Computed values

According to PBEsol, pre-perovskite PbTiO3 (I4/m) has a cell volume per atom of 14.5 Å3/atom. In experiments on PbTiO3 (I4/m), the volume is 14.65 Å³/atom (293 K, diffraction).

At the HSE06@PBE level, BiSbSeTe$_2$ (Pm) shows a theoretical E$_g$ (direct) of 0.166 eV.

According to LDA, a sheet of MnLa2Se2Te2 has an effective mass of electrons of 0.73 m_e.

According to PW91, rutile-type MnF$_2$ ((001) plane strained biaxially by +3.6%) (remark: not the ground state) has a largest local spin magnetic moment μ$_{spin}$ of 4.697 μB, a strain energy of 11.69 meV per atom and an average in-plane stress (tensile positive) of 3.777 GPa. Experiment gives unstrained MnF2 (rutile, P42/mnm) an ordered moment of 5 μB (for Mn).

According to LDA, ZrPtS$_4$ (P2/m) has a hole effective mass (harmonic mean over directions) of 0.534 m_e.

At the BLYP level, Ti$_4$CP$_2$ (P$\bar{6}$2m) (remark: doubtful: it includes the strain energy of another functional's geometry) shows a formation energy from the elements of -1.01 eV per atom.

At the PET-OMat-S+D3(BJ) (machine-learned potential) level, SbTaBr8 (P2/m) shows a cell volume per atom of 31.4 Å3/atom.

At the PBEsol level, Ti$_2$TaNb$_2$N$_5$ (C2/m) shows a DOS near E$_F$ (about ±0.2 eV) of 0.418 states/eV per atom.

According to GW (G0W0@PBE), Mo$_2$S$_3$Te (P3m1) has a theoretical VBM–CBM gap of 0.78 eV.

At the r²SCAN level, zinc-blende CdS (remark: without LO-TO splitting) shows a maximum zone-center phonon frequency (no LO-TO splitting) of 229 cm⁻¹. When CdS (F-43m) is measured, the highest zone-centre phonon is 246 cm⁻¹ (film, 4.1 nm, 100 K, in situ resonant Raman).

At the r²SCAN level, AlB3As4 (Pmm2) (remark: doubtful: it includes the strain energy of another functional's geometry) shows a formation energy from the elements of 0.31 eV per atom.

According to LDA, Nb3VS8 (Pmm2) (remark: doubtful: it includes the strain energy of another functional's geometry) has a formation energy from the elements of -1.14 eV per atom.

According to rigid-ion Morse (force field), MgZn$_6$O$_7$ (R3m) ((0001) plane strained biaxially by +3%) has a cell volume per atom of 12.1 Å3/atom.

At the PW91 level, InGaTeSe (P2/m) (at 3 GPa) shows a theoretical VBM–CBM gap of 0.00 eV.

At the PET-OMAD-S (machine-learned potential) level, GaInSb$_2$ (Ima2) shows an aggregate compressional wave velocity V$_P$ of 3.616 km s⁻¹, a shear sound speed (polycrystalline) of 2.011 km s⁻¹ and a θ$_D$ from the mean sound velocity of 211.0 K.

According to PBEsol, VZn$_2$Ge (P4/mmm) (in the HfZn$_2$Ge lattice) has a DOS near E$_F$ (about ±0.2 eV) of 0.975 states/eV per atom, a Fermi-surface average of v$_F$ of 2.926 10⁵ m/s, a spin polarization around the Fermi energy of 56.89 % and a largest local spin magnetic moment μ$_{spin}$ of 1.334 μB.